DFT results

When Mg$_{3}$BN$_{3}$ [P4/mmm, tetragonal] is calculated with GGA-PBEsol, the bulk modulus is 121 GPa.

We ran r2SCAN meta-GGA on RuNiCu$_{3}$Al$_{5}$ [P4mm, tetragonal] and found that its bulk modulus is 157 GPa.

We ran r2SCAN meta-GGA on Lu$_{3}$InC [Pm$\bar{3}$m, cubic] ((110) biaxial strain, ε = +1.6%) and found that its volume is 22 Å³/atom.

We ran GGA-PBEsol on Co$_{2}$GaGe [Fm$\bar{3}$m, cubic] (+0.75% [111] uniaxial strain) and found that its net moment is 0.3 μB/atom.

When Ru$_{5}$Mn$_{3}$ [I4/mmm, tetragonal] is calculated with DFT-LDA (remark: not the ground state), the calculated band gap is 0.0 eV.

When BaCo$_{2}$Si [P6$_{3}$/mmc, hexagonal] is calculated with MACE-MPA-0 (machine-learned potential), the elastic constant C44 is 17.29 GPa, the Poisson's ratio (Hill average) is 0.316, the longitudinal speed of sound in a polycrystal is 4.827 km/s, the transverse speed of sound in a polycrystal is 2.504 km/s and the elastic Debye temperature is 304.6 K.

When Cs$_{2}$AgAuS$_{2}$ [P$\bar{6}$m2, hexagonal] is calculated with LDA+SOC, the lowest optical phonon at the zone centre (negative if imaginary) is 41.72 cm⁻¹.

We ran r2SCAN meta-GGA on ZrPd$_{6}$Ga [Amm2, orthorhombic] and found that its lattice constant a is 7.849 Å, its lattice constant b is 5.602 Å, its lattice constant c is 16.78 Å, its density is 10.80 g/cm³, its mean distance to the nearest neighbour is 2.742 Å and its shortest distance from Pd to its first shell of neighbours is 2.665 Å.

We ran DFT-LDA on MgCdSe$_{2}$ [P3m1, trigonal] and found that its energy of formation is -0.8 eV/atom.

We ran LC-ωPBE on Cu3N [Pm-3m] and found that its calculated smallest direct gap is 5.877 eV. Experiment gives Cu3N (Pm-3m) a smallest direct gap of 2.15 eV (film, deposited in pure N2 at 5.0 Pa, Tauc plot).

We ran HSE06 hybrid DFT on SC16 GaAs [Pa$\bar{3}$, cubic] (-3% [111] uniaxial strain) and found that its volume is 21 Å³/atom. In experiments on unstrained GaAs (F-43m), the volume is 22.59 Å³/atom (diffraction).

We ran rSCAN on Ca$_{4}$BiSe$_{2}$Cl [I4/mmm, tetragonal] (remark: doubtful: it includes the strain energy of another functional's geometry) and found that its energy of formation is -1.9 eV/atom.